According to r2SCAN, the wurtzite CdS (11-20) surface (P6<sub>3</sub>mc) (10.3 Å film) has a specific surface energy of 0.43 J/m².

According to HSE06@PBE, AgP2 (P21/c) has a calculated electronic band gap of 1.26 eV.

According to HSE06@PBE, the t-HfO<sub>2</sub> (101) surface (11.7 Å film) has a calculated electronic band gap of 6.06 eV. Measurements on bulk HfO2 (phase not stated) find a band gap of 5.68 eV.

According to PBEsol, CoFeLi<sub>2</sub>O<sub>4</sub> (R-3m) has a calculated maximum gap around the Fermi energy of 0.243 eV and a calculated HOMO-LUMO energy gap ΔE<sub>HL</sub> of 0.000 eV.

At the AM05 level, a neutral Si vacancy defect (Vac<sub>Si</sub>) (7-fold site) in FePdSi<sub>4</sub> (R-3m) (24-atom cell) shows a density of electronic states g(E) within roughly 0.4 eV on either side of the Fermi level of 0.462 states/eV per atom.

According to LDA, As at the Ge position (As<sub>Ge</sub>) (3-fold site) in CGe<sub>2</sub>Si<sub>2</sub>Sn (P3m1) (under -2% of biaxial strain in the (0001) plane (on the ordered crystal's own axes), 1 in 8) has a calculated HOMO-LUMO energy gap ΔE<sub>HL</sub> of 0.000 eV.

According to LDA, TiNiGe2 (Pmn21) has a density of electronic states g(E) within roughly 0.2 eV on either side of the Fermi level of 0.486 states/eV per atom.

According to HSE06, Sb substituting for Si (site 1 of 2) in ScSi2TaO8 (I-4m2) (1 in 6) has a calculated maximum gap around the Fermi energy of 2.680 eV and a calculated HOMO-LUMO energy gap ΔE<sub>HL</sub> of 0.000 eV.

According to PW91, FH<sub>3</sub>Na<sub>4</sub> (Pm-3m) has a volume per atom of 13.6 Å³ per atom.

At the MACE-MPA-0 (machine-learned potential) level, a neutral Mg interstitial (Mg<sub>i</sub>) in ordered Mg<sub>0.5</sub>Zn<sub>0.5</sub>Se (P3m1) (36-atom cell, from the pure elements) shows a defect formation energy of 0.65 eV.

At the SevenNet-l3i5 (machine-learned potential) level, AgSbSeTe (I-4m2) shows an E<sub>form</sub> of -0.06 eV per atom.

According to r2SCAN, the (001) surface of orthorhombic PtSi (Pnma) (11.8 Å film) has a specific surface energy of 1.60 J/m².

According to PBE, the (11-20) surface of TiCoNi2Al2 (P3m1) (8.2 Å film) has a specific surface energy of 1.76 J/m².

According to r2SCAN, ordered CaMo<sub>0.5</sub>W<sub>0.5</sub>O<sub>4</sub> (I-4) (remark: doubtful) has an orientationally averaged effective hole mass (harmonic average) of 2.041 m_e.

At the revTPSS level, the trigonal LiNbO<sub>3</sub> (11-20) surface (10.3 Å film) shows an electron affinity χ of 3.74 eV. As measured, LiNbO3 (R3c) has an electron affinity of 1.5 eV.

At the RPBE level, TaSiC2 (R3m) (remark: doubtful: it includes the strain energy of another functional's geometry) shows an E<sub>form</sub> of 0.05 eV per atom.

According to optB86b-vdW, a sheet of Ge2SSe (Pmc21) (1 layer) has an electron affinity χ of 3.45 eV.

According to PBEsol, the Ge<sub>2</sub>Si (100) surface (Imma) (7.9 Å film, hydrogen-capped) has a calculated minimum direct energy gap of 1.116 eV.

According to HSEsol, the Al<sub>2</sub>NP (11-20) surface (P3m1) (5.2 Å film) has an electron affinity χ of 3.66 eV.

At the r2SCAN level, CsCl-type RuSc shows a K<sub>0</sub> of 151 GPa.

At the r2SCAN+rVV10 level, a neutral Si vacancy defect (Vac<sub>Si</sub>) (site 6 of 7) in ordered Ge<sub>0.25</sub>Si<sub>1.75</sub>C (P3m1) (36-atom cell, from the pure elements) (remark: doubtful: it includes the strain energy of another functional's geometry) shows a defect formation energy of -2.14 eV.

According to PBE, neutral Li at an interstitial site (Li<sub>i</sub>) in ordered Mg<sub>0.5</sub>Hg<sub>0.5</sub>F<sub>2</sub> (Cmmm) (under -0.8% of biaxial strain in the (100) plane ({110} on the underlying tetragonal axes), 24-atom cell, from the pure elements) has a defect formation energy of -2.77 eV.

At the PBEsol0 level, the (010) surface of In3Ga3Sb2As4 (Cm) (19.2 Å film) shows an ionization potential (IP) of 5.23 eV.

According to HSE06@PBE, GaS (R-3m) has a calculated maximum gap around the Fermi energy of 2.278 eV and a calculated HOMO-LUMO energy gap ΔE<sub>HL</sub> of 2.278 eV. In the lab, GaS (3-layer polytype, R-3m) shows a band gap of 2.55 eV (film, room-temperature photoluminescence).

At the r2SCAN+D4 level, N substituting for O in montroydite (HgO) (Pnma) (1 in 16) (remark: doubtful: it includes the strain energy of another functional's geometry) shows a substitution energy of 3.55 eV.

According to PBEsol, the R-Nb<sub>2</sub>O<sub>5</sub> (110) surface (3.7 Å film) has an electron affinity χ of 4.10 eV. In the lab, Nb2O5 (phase not stated) shows an electron affinity of 4.25 eV (from conduction band minimum versus vacuum).

According to PBE, a slab model of the (10-10) surface of InP (about 10 Å thick) has a work function of 5.32 eV.

According to PBE0, AlInPAs (Pm) has a calculated electronic band gap of 2.63 eV.

At the PBE level, a slab model of the (100) surface of ordered Zr<sub>0.5</sub>Ti<sub>0.5</sub>O<sub>2</sub> (about 8 Å thick, with Se for the outermost O) shows an electron affinity χ of 4.48 eV.

At the RPBE level, a slab model of the (0001) surface of Ga<sub>3</sub>Pt<sub>2</sub> (about 10 Å thick, with Ge for the outermost Ga) shows a density of electronic states g(E) within roughly 0.2 eV on either side of the Fermi level of 0.482 states/eV per atom.

According to LDA, the Ruddlesden-Popper Ba<sub>2</sub>O<sub>4</sub>Pb (001) surface (I4/mmm) (19.9 Å film) has a calculated electronic band gap of 1.33 eV. Experiment gives bulk Ba2O4Pb (I4/mmm) a band gap of 1.45 eV (powder, diffuse reflectance).

According to PBEsol, neutral H at an interstitial site (H<sub>i</sub>) in ordered Zr<sub>0.25</sub>Ti<sub>0.75</sub>O<sub>2</sub> (C222) (36-atom cell, from the pure elements) (remark: doubtful: it includes the strain energy of another functional's geometry) has a defect formation energy of 0.10 eV.